Computed values

Within r2SCAN meta-GGA, Fe2Ni (Cmcm) is found to have an unscreened intraband plasma energy of 6.74 eV, a position of the lowest plasmon resonance of 12.29 eV, a plasmonic FOM (−Re ε/Im ε) at 633 nm of 0.17, a solar absorptance αs (opaque) of 34 %, a T_vis of a 10 nm film of 21 % and a spectral width of the hyperbolic regime of 0.00 eV.

Within r2SCAN meta-GGA, PrOs2B2 (Fddd, No. 70) is found to have an unscreened intraband plasma energy of 2.87 eV, a minimum unscreened ħω_p over polarizations of 1.99 eV, a position of the lowest plasmon resonance of 17.38 eV, a solar absorptance αs (opaque) of 49 %, a T_vis of a 10 nm film of 22 % and a spectral width of the hyperbolic regime of 0.00 eV.

DyCuAs2 (P4/nmm) was studied in r2SCAN meta-GGA, where its unscreened intraband plasma energy equals 5.35 eV, its minimum unscreened ħω_p over polarizations equals 1.26 eV, its position of the lowest plasmon resonance equals 17.23 eV, its solar absorptance αs (opaque) equals 46 %, its T_vis of a 10 nm film equals 38 % and its spectral width of the hyperbolic regime equals 0.96 eV.

DyZnTl (P63/mmc, No. 194) was studied in r2SCAN meta-GGA, where its unscreened intraband plasma energy equals 3.70 eV, its minimum unscreened ħω_p over polarizations equals 2.55 eV, its position of the lowest plasmon resonance equals 11.91 eV, its plasmonic FOM (−Re ε/Im ε) at 633 nm equals 0.18, its solar absorptance αs (opaque) equals 43 % and its T_vis of a 10 nm film equals 30 %.

Zr3Ti (Imm2, No. 44) was studied in r2SCAN meta-GGA, where its unscreened intraband plasma energy equals 3.70 eV, its minimum unscreened ħω_p over polarizations equals 3.50 eV, its position of the lowest plasmon resonance equals 9.56 eV, its plasmonic FOM (−Re ε/Im ε) at 633 nm equals 0.12, its solar absorptance αs (opaque) equals 37 % and its T_vis of a 10 nm film equals 16 %.

InZrTe (P4/nmm, No. 129) was studied in r2SCAN meta-GGA, where its unscreened intraband plasma energy equals 4.18 eV, its minimum unscreened ħω_p over polarizations equals 2.70 eV, its position of the lowest plasmon resonance equals 15.84 eV, its solar absorptance αs (opaque) equals 53 %, its T_vis of a 10 nm film equals 35 % and its spectral width of the hyperbolic regime equals 0.00 eV.

Within r2SCAN meta-GGA, HfZr4N5 (I4/m, No. 87) is found to have an unscreened intraband plasma energy of 7.96 eV, a minimum unscreened ħω_p over polarizations of 7.63 eV, a position of the lowest plasmon resonance of 3.29 eV, a photon-energy span of the clear window above the plasmon of 0.21 eV, a plasmonic FOM (−Re ε/Im ε) at 633 nm of 9.5 and a solar absorptance αs (opaque) of 10 %.

Pd8PtSb2 (C2/m) was studied in r2SCAN meta-GGA, where its unscreened intraband plasma energy equals 3.87 eV, its minimum unscreened ħω_p over polarizations equals 3.40 eV, its plasmonic FOM (−Re ε/Im ε) at 633 nm equals 0.38, its solar absorptance αs (opaque) equals 35 %, its T_vis of a 10 nm film equals 25 % and its spectral width of the hyperbolic regime equals 0.00 eV.

TbIr2B2 (Fddd, No. 70) was studied in r2SCAN meta-GGA, where its unscreened intraband plasma energy equals 4.23 eV, its minimum unscreened ħω_p over polarizations equals 3.60 eV, its position of the lowest plasmon resonance equals 17.47 eV, its solar absorptance αs (opaque) equals 52 %, its T_vis of a 10 nm film equals 37 % and its spectral width of the hyperbolic regime equals 0.00 eV.

Within r2SCAN meta-GGA, Hf3NbB4 (Amm2, No. 38) is found to have an unscreened intraband plasma energy of 4.70 eV, a minimum unscreened ħω_p over polarizations of 3.61 eV, a position of the lowest plasmon resonance of 21.12 eV, a solar absorptance αs (opaque) of 49 %, a T_vis of a 10 nm film of 28 % and a spectral width of the hyperbolic regime of 0.00 eV.

Within r2SCAN meta-GGA, Y6MgAg5 (Immm, No. 71) is found to have an unscreened intraband plasma energy of 3.68 eV, a minimum unscreened ħω_p over polarizations of 3.49 eV, a position of the lowest plasmon resonance of 11.26 eV, a plasmonic FOM (−Re ε/Im ε) at 633 nm of 0.32, a solar absorptance αs (opaque) of 41 % and a T_vis of a 10 nm film of 45 %.

PtTe2 (P63mc, No. 186) was studied in r2SCAN+rVV10, where its unscreened intraband plasma energy equals 2.32 eV, its position of the lowest plasmon resonance equals 18.86 eV, its solar absorptance αs (opaque) equals 46 %, its T_vis of a 10 nm film equals 21 %, its spectral width of the hyperbolic regime equals 0.00 eV and its average interband dielectric loss factor ε″ over the 800–2500 nm band equals 25. In experiments on PtTe2 (P-3m1), the plasma energy is 3.43 eV (in the basal plane, 10 K, Drude-Lorentz fit to infrared conductivity).